Simulation summary

Q: What does PET-MAD-S 1.6 (machine-learned potential) give for PtAg2Zn3 [#123]?
A: The volume is 15.2 Å³/atom.

Task: estimate the DFT-PBEsol result for Cd3Zn4Se7 [#160].
Answer: volume 24.7 Å³/atom

Task: estimate the r²SCAN+rVV10 result for ZrSn2S2Se4 [#156].
Answer: volume 24.9 Å³/atom

Task: estimate the SevenNet-0 (machine-learned potential) result for Ba3SrCo2Pd2N2 [#69].
Answer: volume 23.2 Å³/atom

Task: estimate the rVV10 result for VSe2 [R3m].
Answer: volume 20.9 Å³/atom

Task: estimate the DFT-r2SCAN result for Cu4Si2Te5S [#8].
Answer: volume 24.4 Å³/atom

Task: estimate the DFT-PBEsol result for BeCdZn3Se5 [#44].
Answer: volume 22.2 Å³/atom

Q: What does PET-MAD-S 1.6+D3(BJ) (machine-learned potential) give for stibnite antimony sulfide?
A: The volume is 24.5 Å³/atom.
When it is measured, the volume is 24.30 Å³/atom (diffraction).